{"compound": "TiSi3C4", "space_group": "Amm2", "method": "sX-LDA", "computed electronic band gap [eV]": 2.1}
{"compound": "coesite (silicon dioxide)", "system": "+2% biaxial strain parallel to (100), zero out-of-plane strain", "experimental value": "unstrained SiO2 (phase not stated): band gap = 9.0 eV (indirect)", "method": "HSE06", "computed electronic band gap [eV]": 7.4}
{"compound": "rhombohedral BiCa2I", "space_group": "R-3m", "method": "PBEsol", "computed electronic band gap [eV]": 0.9}
{"compound": "tetragonal SrHF (strontium hydride fluoride)", "space_group": "P4/nmm", "method": "LDA", "computed electronic band gap [eV]": 2.4}
{"compound": "monoclinic ordered Hf0.25Ti0.75Se2", "space_group": "C2/m", "method": "rev-vdW-DF2", "computed electronic band gap [eV]": 0.0}
{"compound": "InAl5As3P3", "space_group": "P3m1", "system": "-0.75% uniaxial strain along [11-20]", "method": "B3LYP", "computed electronic band gap [eV]": 1.9}
{"compound": "tetragonal Cu4Si", "space_group": "I4/m", "system": "under uniaxial strain of +1% in the [110] direction, other dimensions fixed", "method": "OFR2", "computed electronic band gap [eV]": 0.0}
{"compound": "tetragonal Ag4BiCd4", "space_group": "I4/mmm", "method": "HSE06", "computed electronic band gap [eV]": 0.0}
{"compound": "tetragonal TaP (tantalum phosphide)", "space_group": "I41md", "system": "biaxially strained by -1.5% in the (100) plane", "experimental value": "unstrained TaP (I41md): band gap = 0 eV (metallic, no gap)", "method": "HISS", "computed electronic band gap [eV]": 0.0}
{"compound": "In3GaAl2As6", "space_group": "Cm", "system": "+2.4% biaxial strain in the (001) plane", "method": "AM05", "computed electronic band gap [eV]": 0.2}
{"compound": "Pb2CoWO6", "space_group": "C2/m", "method": "MS2", "computed electronic band gap [eV]": 0.0}
{"compound": "orthorhombic AsHf2KO6", "space_group": "Amm2", "method": "GLLB-SC", "computed electronic band gap [eV]": 6.1}
{"compound": "trigonal AlSnTe3", "space_group": "P-31m", "system": "with the lattice vectors of AlGeTe3", "method": "HSE06+D3(BJ)", "computed electronic band gap [eV]": 0.9}
{"compound": "rhombohedral Ag2Cl6Te", "space_group": "R-3", "system": "+1% biaxial strain parallel to (11-20), zero out-of-plane strain", "method": "vdW-DF-C09", "computed electronic band gap [eV]": 2.4}
{"compound": "Pb2SnHgTe4", "space_group": "P2/m", "method": "MS1", "computed electronic band gap [eV]": 0.0}
{"compound": "triclinic HgMg3S6Zn2", "space_group": "P1", "system": "47% unlike-species pairs, P1 ordering", "method": "HSE06", "computed electronic band gap [eV]": 3.1}
{"compound": "monoclinic C5H13Cl3N2Zn", "space_group": "P21", "method": "HSE06+D3", "computed electronic band gap [eV]": 6.6}
{"compound": "Hf2CoCu3Al2", "space_group": "P3m1", "system": "+0.8% uniaxial strain along [11-20]", "method": "HSE06", "computed electronic band gap [eV]": 0.0}
{"compound": "orthorhombic Ag2RbTe2Tl", "space_group": "Pmma", "system": "50% unlike-species pairs, P2/m ordering", "method": "HSE12", "remark": "doubtful: a label or description may not fit the structure that was computed", "computed electronic band gap [eV]": 1.5}
{"compound": "trigonal ordered CdS0.25Te0.75", "space_group": "P3m1", "method": "WC", "computed electronic band gap [eV]": 0.2}
{"compound": "monoclinic BrKO3", "space_group": "P21/m", "method": "HSE06@PBE", "computed electronic band gap [eV]": 5.7}
{"compound": "rhombohedral CdMgSeTe", "space_group": "R3m", "system": "+2% biaxial strain parallel to (10-10), zero out-of-plane strain", "method": "HLE17", "computed electronic band gap [eV]": 1.7}
{"compound": "monoclinic Cu5Ni2Ru", "space_group": "C2/m", "method": "WC", "computed electronic band gap [eV]": 0.0}
{"compound": "hexagonal Al3Ti4", "space_group": "P6/mmm", "method": "r2SCAN", "computed electronic band gap [eV]": 0.0}